First-principles data

According to DFT-PBEsol, pyrochlore Lu$_{2}$Zr$_{2}$O$_{7}$ has a computed energy gap of 2.20 eV. According to DFT-PBEsol, Sr2RhZn [R3m] has a formation energy per atom of -0.30 eV per atom. According to DFT-HSE06, potassium hexachlorocadmate (K$_{4}$CdCl$_{6}$) [R$\bar{3}$c] ((0001)-plane biaxial strain: +1.5%) has a V/N of 30.2 Å^3/atom. As measured, unstrained K4CdCl6 (R-3c) has a volume of 27.64 Å³/atom (diffraction). According to DFT-HSE06, Cd1 I3 Na1 [R$\bar{3}$] has a computed energy gap of 3.43 eV. According to MACE-MPA-0 (machine-learned potential), Ba1 Mo1 O6 P1 [P312] has an elastic tensor component C$_{44}$ of 32.26 GPa, a Voigt-Reuss-Hill Poisson ratio ν$_{VRH}$ of 0.319, an isotropic aggregate V$_{P}$ of 5.674 km/s, a polycrystalline transverse sound velocity of 2.927 km/s and a Debye temperature from elastic constants of 402.7 K. According to MACE-MPA-0 (machine-learned potential), Zr3Ge4 [Cmcm] has a formation energy per atom of -0.66 eV per atom. At the RPA@r2SCAN level, HfGeO4 [I-4m2] shows a formation energy per atom of -2.68 eV per atom. According to r2SCAN0, Cr1 F6 Ni1 [R$\bar{3}$] ((0001)-plane biaxial strain: -2%) has a net magnetization of 0.00 μB/atom. At the DFT-PBEsol level, ordered Sc$_{0.25}$Al$_{0.75}$N [R3m] shows an incompressibility of 182 GPa. At the DFT-HSE06 level, potassium thioarsenate (K$_{3}$AsS$_{4}$) [I$\bar{4}$3m] shows an electron band mass of 0.76 m0. At the HSE12s level, Cd6 Zn1 [R$\bar{3}$] shows a computed energy gap of 0.00 eV. At the r2SCAN+D3(BJ) level, nitrogen (N) [P$\bar{1}$] (uniaxially strained by +1.5% along [010]) (remark: doubtful) shows a direction-averaged hole mass m$_{h}$ (harmonic mean) of 5.245 m0. At the DFT-HSE06 level, TaHfW2 [Fm-3m] (on the lattice of TaNbW2) shows a computed energy gap of 0.00 eV. At the DFT (LDA) level, Au1 Zn5 [Cmmm] shows an electronic density of states near the Fermi level (within about 0.2 eV) of 0.286 states/eV per atom. According to DFT-PBEsol, Pb2HfNbSe6 [P4/mmm] has a formation energy per atom of -0.49 eV per atom. At the AM05 level, Zr2BiAs [R-3m] shows a Debye temperature from elastic constants of 287.2 K. According to MACE-MPA-0 (machine-learned potential), FePt6Ni [P4/mmm] has a formation energy per atom of -0.13 eV per atom. According to r2SCAN+SOC, S1 V2 Zr1 [Cmcm] has an electronic density of states near the Fermi level (within about 0.2 eV) of 0.529 states/eV per atom. At the PET-MAD-S 1.6 (machine-learned potential) level, Ge1 Mg2 Pb1 Sr1 [I4mm] shows an elastic tensor component C$_{44}$ of 23.96 GPa, a Voigt-Reuss-Hill Poisson ratio ν$_{VRH}$ of 0.235, an isotropic aggregate V$_{P}$ of 3.800 km/s, a polycrystalline transverse sound velocity of 2.235 km/s and a Debye temperature from elastic constants of 247.8 K. According to HSE06+BSE, In2TiF6 [P-3m1] has a binding energy E$_{bind}$ of the lowest momentum-direct exciton of 1.029 eV, an optical gap (lowest bright exciton) of 3.051 eV and a 589 nm refractive index with excitonic contributions included of 2.163. According to r2SCAN+D3(BJ), C$_{6}$H$_{10}$Cl$_{4}$N$_{4}$Pt [P$\bar{1}$] (under an applied pressure of 1.5 GPa) has a V/N of 11.3 Å^3/atom. Experiment gives C6H10Cl4N4Pt (P-1) at ambient pressure a volume of 12.77 Å³/atom (293 K, diffraction). According to DFT-HSE06, Br1 Cs1 Ge1 O6 [P312] has an electron band mass of 0.70 m0. At the PET-OMat-S (machine-learned potential) level, Fe6 Ir1 Si1 [R$\bar{3}$m] (remark: without LO-TO splitting) shows a maximum zone-center phonon frequency (no LO-TO splitting) of 312 1/cm. At the DFT-HSE06 level, Sb2 Te3 Y2 [R$\bar{3}$m] shows a computed energy gap of 0.00 eV.